Computed values

LiVMoO₆ (space group Cm) was studied in DFT-HSE06, where its computed energy band gap equals 4.16 eV.
Within r2SCAN+rVV10, cubic SrTiO3 (space group Pm-3m) is found to have an average electron effective mass of 0.68 m_e. When it is measured, the electron mass is 1.8 mₑ (roughly, a density-of-states mass, at light doping, below 9 K, from the electronic specific heat, on Nb-doped single crystals).
Ag₃Sn₂Te₄ (space group C2/c) was studied in r2SCAN+rVV10, where its bulk modulus B equals 48 GPa.
the Zr₄AlSnC₂ (0001) surface (space group P6̄m2) was studied in DFT-r2SCAN, where its meta-GGA (r2SCAN) adsorption energy for *H equals -1.55 eV.
Mo on Ti's site in Ti3GeO8 (space group C222) was studied in r2SCAN, against HSE06's band edges, where its position of the defect's donor level below E_CBM equals 0.87 eV and its trap depth of the deepest defect level, relative to the nearest band edge equals 1.29 eV.
NdFe2Ge2 (space group I4/mmm) was studied in DFT-r2SCAN, where its formation energy equals -0.46 eV/atom.
Within r2SCAN, against HSE06's band edges, a Cu interstitial in Sr₂PtTiO₆ (space group I4/m) is found to have a position of the defect's donor level below E_CBM of 0.16 eV, an acceptor level above the VBM of 2.42 eV and a trap depth of the deepest defect level, relative to the nearest band edge of 0.96 eV.
Y2Zn15Ga2 (space group R-3m) was studied in a learned potential, on slabs that it relaxed and DFT didn't, where its Wulff-averaged surface energy from slabs optimized by a machine learning interatomic potential without DFT relaxation equals 1.27 J/m², its fractional contribution of the dominant facet family to the Wulff surface area, using MLFF-relaxed rather than DFT-relaxed slabs equals 20 %, its Wulff shape flatness (MLIP-relaxed slabs, no DFT relaxation) equals 1, its elongation of the equilibrium crystal shape from slabs relaxed with a machine-learned potential rather than DFT equals 1.07 and its Wulff shape sphericity (MLIP-relaxed slabs, no DFT relaxation) equals 0.98.
cuspidine-type Gd₄Ga₂O₉ was studied in DFT-r2SCAN (remark: without LO-TO splitting), where its maximum zone-center phonon frequency (no LO-TO splitting) equals 794 cm^-1.
Within HSEsol, SrNb₂O₄ (space group Pbcm) is found to have a volume per atom of 13.0 Å³/atom.
ScTaRu₂ (space group Fm3̄m) was studied in r2SCAN+rVV10, where its modulus of elasticity in shear equals 115 GPa and its elastic modulus equals 294 GPa.
the BiNiVO₅ (100) surface (space group P1̄) was studied in r2SCAN+U, where its ionisation energy equals 5.87 eV.
Cd2Si2As3P (space group C2) was studied in r2SCAN+D4, where its modulus of elasticity in shear equals 37 GPa and its elastic modulus equals 94 GPa.
Within r2SCAN+rVV10, Pb₃₁SbSe₃₂ (space group R3m) is found to have a volumetric mass density of 8.13 g/cc, a ΔE vs. competing phases of 13 meV atom⁻¹, a cohesive energy Ec of 3.52 eV/atom and a total density of states (TDOS) at EF of 0.11 per eV per atom.
Within DFT-r2SCAN, KSrVO₄ (potassium strontium vanadate) (space group Pnma) is found to have a volumetric mass density of 3.72 g/cc, a ΔE vs. competing phases of -41 meV atom⁻¹ and a cohesive energy Ec of 5.55 eV/atom.
Within DFT-r2SCAN, MgZn₂S₃ (space group Cmc2₁) is found to have a volumetric mass density of 3.37 g/cc, a ΔE vs. competing phases of 17 meV atom⁻¹ and a cohesive energy Ec of 3.45 eV/atom.